First-principles data

Calculations on MoVTe₂Se₂ (P3m1) with rev-vdW-DF2 yield a D(E) averaged from about 0.2 eV below to about 0.2 eV above E_F of 0.296 states/eV per atom, a spin polarization near the Fermi level of -35.85 % and a maximum local spin moment of 0.779 μ_B.
With PBEsol+U, we obtain for KBiZr₂O₆ (C2/m) a CBM effective mass of 1.23 m_e.
With Stillinger-Weber (force field), we obtain for CdZnTe2 (P3m1) an atomic volume of 31 Å3/atom.
With DFT (r2SCAN), we obtain for LiPd₂Sn (Fm-3m) a bulk elastic modulus of 117 GPa.
Calculations on Mg₂PBr (R3m) (in the unit cell of Mg₂AsBr) with SevenNet-0+D3(BJ) (machine-learned potential) yield a bulk elastic modulus of 21 GPa.
Calculations on Al₂AsSb (P-4m2) with DFT (r2SCAN) yield an atomic volume of 26 Å3/atom.
With DFT (r2SCAN), we obtain for TiW2NbC4 (Pmm2) (at 10 GPa) an atomic volume of 11 Å3/atom.
Calculations on CaSbBr (Fmmm) with SevenNet-0 (machine-learned potential) yield a lowest ω_opt(Γ) (< 0 if imaginary) of 19.45 cm⁻¹.
With DFT-PBEsol, we obtain for Cd3Al2O6 (R3m) an atomic volume of 12 Å3/atom.
Calculations on BaAlBO₃F₂ (P-62c) (+0.75% [0001] uniaxial strain) with WC yield a CBM effective mass of 0.45 m_e.
Calculations on LaScTa₂O₈ (Cm) ((001) plane strained biaxially by -1.5%) with DFT-PBEsol yield an atomic volume of 13 Å3/atom.
Calculations on NdCoGa₄ (Cmcm) with DFT-PBE yield a ΔH_f of -0.5 eV atom⁻¹.
With r2SCAN+rVV10, we obtain for Pd₃Ni₅Si₈ (Cm) (+3% [001] uniaxial strain) a D(E) averaged from about 0.4 eV below to about 0.4 eV above E_F of 0.307 states/eV per atom.
Calculations on InGa₄AlP₆ (R3) ((0001) plane strained biaxially by -1%) with r2SCAN+D3(BJ) yield a lowest ω_opt(Γ) (< 0 if imaginary) of 73.64 cm⁻¹, an average ε_∞ of 8.891 and an orientationally averaged refractive index in the long-wavelength limit of 2.982.
Calculations on WMoRu6 (P-6m2) (+3% biaxial strain in the (0001) plane) with PET-OMat-S (machine-learned potential) yield an energy difference ΔE with respect to the unstrained lattice of 37.95 meV atom⁻¹ and a direction-averaged in-plane stress σ_ip (positive for tension) of 13.31 GPa.
With PET-OMAD-S (machine-learned potential), we obtain for MoN (P63/mmc) (+0.8% biaxial strain in the (0001) plane) an atomic volume of 10 Å3/atom. Experiment gives unstrained MoN (P63mc) a volume of 10.01 Å³/atom (diffraction).
With LAK, we obtain for PbSn₄Se₅ (I4/mmm) ((001) plane strained biaxially by +0.8%) a computed minimum direct energy gap of 0.455 eV.
Calculations on AgAlSeS (I2₁2₁2₁) with PET-OMat-S+D3(BJ) (machine-learned potential) (remark: without LO-TO splitting) yield a highest optical phonon frequency at Γ of 433 cm⁻¹.
With DFT-PBE, we obtain for Ta₂Nb₃N₅ (Immm) (remark: doubtful: it includes the strain energy of another functional's geometry) a ΔH_f of -1.0 eV atom⁻¹.
Calculations on SnSiO4 (C2221) with MACE-MPA-0 (machine-learned potential) yield an atomic volume of 18 Å3/atom.
Calculations on Sc₂AgSn (F-43m) (in the unit cell of Li₂AgSn) with DFT-PBE yield a lowest ω_opt(Γ) (< 0 if imaginary) of 107.8 cm⁻¹.
With DFT-PBE, we obtain for YIn₂N₃ (Immm) (in the unit cell of YSc₂N₃) a bulk elastic modulus of 218 GPa.
With DFT (r2SCAN), we obtain for a two-dimensional crystal of tantalum(IV) sulfide a D(E) averaged from about 0.2 eV below to about 0.2 eV above E_F of 0.731 states/eV per atom and an average in-plane Young's modulus Y_2D of 112.8 N/m.
Calculations on CsRbZrF₆ (P-3m1) (-0.75% [1-100] uniaxial strain) with DFT (r2SCAN) (remark: doubtful: the result may have an error that comes from the set-up or the analysis) yield a CBM effective mass of 4.65 m_e.